* matlockite-type BiOBr, -1.5% biaxial strain parallel to (001): r²SCAN+D3(BJ) average volume per atom 20.8 Å³/atom; vs lab value: unstrained BiOBr (P4/nmm): volume = 20.64 Å³/atom (diffraction)
* TaW4V4 in I4/mmm: r²SCAN+rVV10 average volume per atom 14.8 Å³/atom